Calculated properties

We ran GGA-PBE on BaSr$_{2}$Sn$_{3}$O$_{9}$ (P$\bar{3}$m1) and found that its lowest optical phonon at the zone centre (negative if imaginary) is -132.8 cm⁻¹.

When an atomically thin sheet of Sb$_{2}$SeTe$_{2}$ (biaxially strained in plane by +1%) is calculated with PET-OMat-S (machine-learned potential), the lowest optical phonon at the zone centre (negative if imaginary) is 46.54 cm⁻¹.

We ran PET-OMat-S (machine-learned potential) on HfTi$_{2}$W$_{3}$N$_{6}$ (P3m1) and found that its lowest optical phonon at the zone centre (negative if imaginary) is 65.49 cm⁻¹.

We ran PBE+D3(BJ) on ordered W$_{0.5}$Mo$_{0.5}$S$_{2}$ (P$\bar{3}$m1) ((0001)-plane biaxial strain: +1%) and found that its lowest optical phonon at the zone centre (negative if imaginary) is 21.51 cm⁻¹, its mean electronic relative permittivity is 12.33 and its long-wavelength refractive index (mean over directions) is 3.511.

We ran PBE+D3(BJ) on WS$_{2}$ (P6$_{3}$/mmc) ((0001)-plane biaxial strain: +2%) and found that its lowest optical phonon at the zone centre (negative if imaginary) is 27.77 cm⁻¹ and its mean electronic relative permittivity is 11.89. When unstrained WS2 (3R, R3m) is measured, the electronic permittivity is 6.8 (along c, from reflectance at 0.83 um, at liquid-nitrogen temperature).

When Au$_{2}$CuIn$_{3}$ (P$\bar{3}$m1) is calculated with SevenNet-l3i5 (machine-learned potential), the lowest optical phonon at the zone centre (negative if imaginary) is 25.09 cm⁻¹.

We ran GFN1-xTB (tight binding) on ordered Al$_{0.75}$In$_{0.25}$P (P$\bar{4}$3m) (-0.5% uniaxial deformation along [001]) and found that its lowest optical phonon at the zone centre (negative if imaginary) is 78.21 cm⁻¹.

We ran SevenNet-0 (machine-learned potential) on NaTlSb$_{2}$Se$_{4}$ (C2/m) (+2% uniaxial deformation along [001]) and found that its lowest optical phonon at the zone centre (negative if imaginary) is 29.25 cm⁻¹.

When YLaAl$_{2}$O$_{6}$ (R3) is calculated with MACE-MPA-0 (machine-learned potential), the lowest optical phonon at the zone centre (negative if imaginary) is 123.8 cm⁻¹.

We ran LDA on ordered Al$_{0.25}$In$_{0.75}$P$_{0.25}$Sb$_{0.75}$ (R3m) and found that its lowest optical phonon at the zone centre (negative if imaginary) is 42.18 cm⁻¹.

When 4H-Ge (P63/mmc) is calculated with LDA, the lowest optical phonon at the zone centre (negative if imaginary) is 49.95 cm⁻¹.

We ran r²SCAN on In$_{2}$GaAs$_{2}$Sb (P$\bar{3}$m1) ((0001)-plane biaxial strain: -0.8%) and found that its lowest optical phonon at the zone centre (negative if imaginary) is 54.75 cm⁻¹.

We ran GGA-PBEsol on Li$_{2}$HCl (R$\bar{3}$m) and found that its lowest optical phonon at the zone centre (negative if imaginary) is 219.4 cm⁻¹ and its mean electronic relative permittivity is 3.509.

We ran PET-OMat-S (machine-learned potential) on PtCdPb (Imma) and found that its lowest optical phonon at the zone centre (negative if imaginary) is -46.80 cm⁻¹.

We ran GGA-PBEsol on YInN2 (R-3m) and found that its lowest optical phonon at the zone centre (negative if imaginary) is 108.5 cm⁻¹, its mean electronic relative permittivity is 8.825 and its long-wavelength refractive index (mean over directions) is 2.971.

We ran GGA-PBE on HfLu (P$\bar{6}$m2) and found that its lowest optical phonon at the zone centre (negative if imaginary) is 74.33 cm⁻¹.

When tetragonal PbTiO3 (P4mm) (+1.5% uniaxial strain along [110]) is calculated with GGA-PBE, the lowest optical phonon at the zone centre (negative if imaginary) is 91.98 cm⁻¹, the mean electronic relative permittivity is 6.198 and the long-wavelength refractive index (mean over directions) is 2.490. Measurements on unstrained PbTiO3 (P4mm) find an electronic permittivity of 7 (300 K) and a refractive index of 2.668 (ceramic, at 633 nm, 300 K, ellipsometry).

We ran PET-OMat-S (machine-learned potential) on VNb5N6 (P-6m2) and found that its lowest optical phonon at the zone centre (negative if imaginary) is 76.80 cm⁻¹.

When Cu$_{2}$O (Pn$\bar{3}$m) (+6.75% [001]/[110] shear strain) is calculated with GGA-PBEsol, the lowest optical phonon at the zone centre (negative if imaginary) is 59.00 cm⁻¹.

We ran PET-OMAD-S (machine-learned potential) on TaW$_{3}$N$_{4}$ (Amm2) and found that its lowest optical phonon at the zone centre (negative if imaginary) is 118.0 cm⁻¹.

When ScInO3 (R3c) is calculated with CHGNet 0.3.0 (machine-learned potential), the lowest optical phonon at the zone centre (negative if imaginary) is 113.5 cm⁻¹.

We ran PET-OMat-S (machine-learned potential) on wurtzite AlN (P63mc) (+2.4% biaxial strain in the (11-20) plane) and found that its lowest optical phonon at the zone centre (negative if imaginary) is 232.2 cm⁻¹.

We ran r²SCAN on LaNbC2 (P4/mmm) and found that its lowest optical phonon at the zone centre (negative if imaginary) is -501.6 cm⁻¹.

We ran PET-MAD-S 1.6 (machine-learned potential) on Cu$_{2}$NCl (C2) and found that its lowest optical phonon at the zone centre (negative if imaginary) is 61.43 cm⁻¹.